DFT results

MACE-MPA-0 (machine-learned potential) gives the Sc-Mn-Au compound ScMnAu2 (space group P4/mmm, #123) (remark: not the ground state) a Hill shear modulus of 24.88 GPa, a VRH-averaged elastic modulus E of 68.58 GPa, an elastic constant C11 of 139.1 GPa, an elastic constant C12 of 45.72 GPa, an elastic constant C13 of 99.69 GPa and an elastic constant C33 of 121.3 GPa.
DFT (PBEsol) predicts that chalcopyrite CdGeAs2 (space group I-42d) (at 0.5 GPa) has an average volume per atom of 24.9 Å^3/atom.
HSE06 hybrid DFT predicts that Ba2WO5 (space group Pnma) (+0.75% shear strain between [001] and [100]) has a calculated electronic band gap of 4.31 eV. Experiment gives unstrained Ba2WO5 (Pnma) a band gap of 3.9 eV (powder, UV-vis diffuse reflectance).
r2SCAN+D3(BJ) predicts that W3VS6Se2 (space group P3m1, #156) (under an applied pressure of 4 GPa) has an average volume per atom of 17.3 Å^3/atom.
r2SCAN meta-GGA predicts that cobalt boride (CoB) (space group I4_1/amd, #141) (under biaxial strain of -0.5% in the (001) plane) has an a of 2.915 Å, a c lattice constant of 14.30 Å, a density of 7.624 g/cm3, a mean distance to the closest neighbouring atom of 1.923 Å, a shortest center-to-vertex distance in the B coordination polyhedron of 1.800 Å and a distance from boron to the furthest atom in its first coordination sphere of 1.800 Å. In the lab, unstrained CoB (Pnma) shows a density of 7.29 g/cm³.
DFT (PBEsol) gives nickel molybdenum fluoride (NiMoF6) (space group R-3, #148) (uniaxial strain ∥ [0001]: +2.4%) a largest local magnetic moment (spin contribution) of 1.515 μB, a strain energy Es of 1.351 meV per atom and a uniaxial stress (tension positive) of 1.477 GPa.
r2SCAN meta-GGA predicts that Rb2Ga2As2O (space group C2/m) has a heat of formation of -1.00 eV per atom.
DFT (PBEsol) gives calcium rhodium fluoride (CaRhF6) (space group R-3m, #166) a magnetization M of 0.12 μ_B/atom.
r2SCAN meta-GGA predicts that MgV5O12 (space group C2) has a magnetization M of 0.17 μ_B/atom.
DFT (PBEsol) gives As3Te2S2 (space group C2/m) an average volume per atom of 24.7 Å^3/atom.
DFT (PBEsol) predicts that Ga2B2P3Sb (space group R3m) has a calculated lowest direct bandgap of 0.537 eV.
rSCAN predicts that the Ir-Sn-Pb compound Ir2SnPb7 (space group Cm, #8) (under biaxial strain of +1.5% in the (001) plane) has a calculated electronic band gap of 0.00 eV.
MACE-MPA-0 (machine-learned potential) gives Y2TiAg6 (space group P6/mmm) a lowest Γ-point phonon frequency excluding acoustic modes (imaginary reported as negative) of 50.99 cm^-1.
DFT (PBEsol) predicts that the Ru-Pt-Pd-Ni compound RuPtPdNi5 (space group P4/mmm, #123) has a density of 12.13 g/cm3, a mean distance to the closest neighbouring atom of 2.509 Å, an a of 3.668 Å, a c lattice constant of 7.082 Å and an average Ru-site bond length (12 nearest neighbors) of 2.519 Å.
GLLB-SC predicts that urea (CH4N2O) has a calculated electronic band gap of 8.80 eV. When it is measured, the optical gap is 6.18 eV (optical data).
HSE06 hybrid DFT predicts that Rh5Cu2 (space group Immm) (-1.2% uniaxial strain along [001]) has a calculated electronic band gap of 0.00 eV.